compound & space group & case & experiment & theory & remark & result \\
\hline
rhombohedral Mg$_{2}$CdZnO$_{4}$ & No. 160 & at 4.5 GPa & - & WC & - & calculated band gap 1.6 eV \\
monoclinic sodium hydrogen sulfide & No. 11 & - & - & PBEsol+D3(BJ) & - & calculated band gap 3.3 eV \\
tetragonal gallium antimonide & No. 123 & at 1.5 GPa & GaSb (sphalerite, F-43m) at ambient pressure: band gap 0.68 eV (298 K) & GGA-PBE & - & calculated band gap 0.0 eV \\
HgZn3Te4 & P3m1 & - & - & GGA-PBE & - & bulk elastic modulus 40 GPa \\
tetragonal aluminum & No. 139 & - & Al (Fm-3m): volume 16.41 Å³/atom (diffraction) & DFT-LDA & - & atomic volume 18 A^3/atom \\
CrMoO$_{6}$ & - & two-dimensional structure, -0.5% biaxial strain in its plane & - & LDA+U & - & calculated band gap 1.0 eV \\
rhombohedral MoSTe & No. 160 & -0.8% biaxial strain in the (0001) plane & - & rev-vdW-DF2 & without LO-TO splitting & highest-frequency Γ mode without LO–TO splitting 406 cm-1 \\
In$_{2}$SeS & - & two-dimensional structure, +1.5% biaxial strain in its plane & - & GGA-PBE & doubtful & EA 4.9 eV \\